Cu7Zn (P2/m); MACE-MPA-0 (machine-learned potential) (remark: without LO-TO splitting); highest optical phonon frequency at Γ 233 cm^-1
Sc2Al2C2Sn (R3m); SevenNet-0 (machine-learned potential) (remark: without LO-TO splitting); highest optical phonon frequency at Γ 641 cm^-1
fluorite-type NiSi2; GGA-PBE (remark: without LO-TO splitting); highest optical phonon frequency at Γ 317 cm^-1
zinc-blende GaN (F-43m); PBE+D3(BJ)+SOC (remark: without LO-TO splitting); highest optical phonon frequency at Γ 540 cm^-1; vs expt.: highest zone-centre phonon = 552 cm⁻¹
CHf2N3Ti2 (Pmm2); MACE-MPA-0 (machine-learned potential) (remark: without LO-TO splitting); highest optical phonon frequency at Γ 571 cm^-1
Co6TaW (P-6m2); PET-OMat-S (machine-learned potential) (remark: without LO-TO splitting); highest optical phonon frequency at Γ 289 cm^-1
ordered ZnS0.75Se0.25 (P3m1), 4.5 GPa; GGA-PBEsol (remark: without LO-TO splitting); highest optical phonon frequency at Γ 359 cm^-1
SSeSn, 2D sheet, both in-plane lattice constants changed by +2.4%; PET-MAD-S 1.6+D3(BJ) (machine-learned potential) (remark: without LO-TO splitting); highest optical phonon frequency at Γ 321 cm^-1